First-principles data

PBE+D3(BJ) run on trigonal ordered HfS0.5Se1.5 (space group P3m1) finished: theoretical minimum vertical band gap = 1.226 eV [experiment: HfS0.5Se1.5 (alloy, P-3m1): band gap 1.35 eV (300 K, optical absorption edge)]